Calculated properties

Formula & Symmetry & Case & Functional & Remark & Result & observed \\
\hline
α-quartz silica & - & - & DFT-r2SCAN & doubtful: it includes the strain energy of another functional's geometry & ΔEf -2.9 eV per atom & formation enthalpy = -910.9 kJ/mol (298 K, Kubaschewski thermochemical tables) \\
alpha-cesium chloride & - & neutral F interstitial, 32 atoms per supercell & DFT-HSE06 & - & theoretical largest energy gap near the Fermi level 4.355 eV; theoretical gap between the highest occupied and lowest unoccupied levels 1.924 eV; cell spin magnetic moment 1 μB; maximum local spin moment 0.440 μB & undoped CsCl (CsCl type, Pm-3m): band gap = 8.3 eV (mostly low-temperature values) \\
PbTi2SnO6 & P4mm, #99 & - & HSEsol & - & theoretical largest energy gap near the Fermi level 1.909 eV; theoretical gap between the highest occupied and lowest unoccupied levels 1.909 eV & - \\
ordered Sn0.5Ge0.5O2(001) slab & I41/a, #88 & t_film = 5.5 Å & DFT-PBE & - & specific surface energy 0.6 J m-2 & - \\
Ca2VN3(001) slab & C2/c, #15 & t_film = 17.2 Å & DFT-PBE & - & theoretical lowest direct bandgap 1.594 eV & - \\
ordered Mg0.4Zn0.6S0.8Se0.2 & Cm, #8 & - & DFT-PBEsol & - & a-axis length 6.774 Å; b 3.911 Å; unit cell dimension c 16.14 Å & - \\
Co2NiCu2(001) slab & Immm, #71 & t_film = 18.6 Å & DFT-r2SCAN & doubtful: it includes the strain energy of another functional's geometry & specific surface energy 2.8 J m-2 & - \\
CuBiTeSe(010) slab & Pmc21, #26 & t_film = 13.1 Å & DFT-PBE & - & IP 4.6 eV & - \\
SnSiGe2 & R3m & - & DFT-PBE & - & ΔEf 0.1 eV per atom & - \\
AlIn3P2As2 & Pm & - & DFT-PBEsol & - & a-axis length 5.855 Å; b 4.146 Å; unit cell dimension c 8.327 Å & - \\
GaInAsBi(11-20) slab & R3m, #160 & t_film = 4.5 Å & DFT-PBE & - & electron affinity χ 3.7 eV & - \\
Ge7C & P-3m1, #164 & - & LAK & - & density of states within about 0.4 eV of the Fermi energy 0.074 states/eV per atom & - \\
ReSTe & I-4m2, #119 & neutral Re self-interstitial, 24-atom supercell, referenced to the pure elements & r2SCAN+rVV10 & doubtful: it includes the strain energy of another functional's geometry & E_f 4.7 eV & - \\
4H-SiC & P63mc & neutral C vacancy (site 2 of 2), 72-atom cell & DFT-r2SCAN & - & theoretical largest energy gap near the Fermi level 1.203 eV; theoretical gap between the highest occupied and lowest unoccupied levels 0.000 eV & undoped SiC (4H, P63mc): band gap = 3.1 eV (298 K) \\
C1b MnCoSb & - & - & DFT-PBE & - & V/N 16 Å³ per atom & - \\
tungsten difluoride dioxide & - & neutral O vacancy defect in a sheet, 20 atoms per supercell & DFT-PBEsol & doubtful: the moment doesn't fit the electron count, so bands are partly filled on this k-mesh & cell spin magnetic moment 1.108 μB; maximum local spin moment 0.567 μB & - \\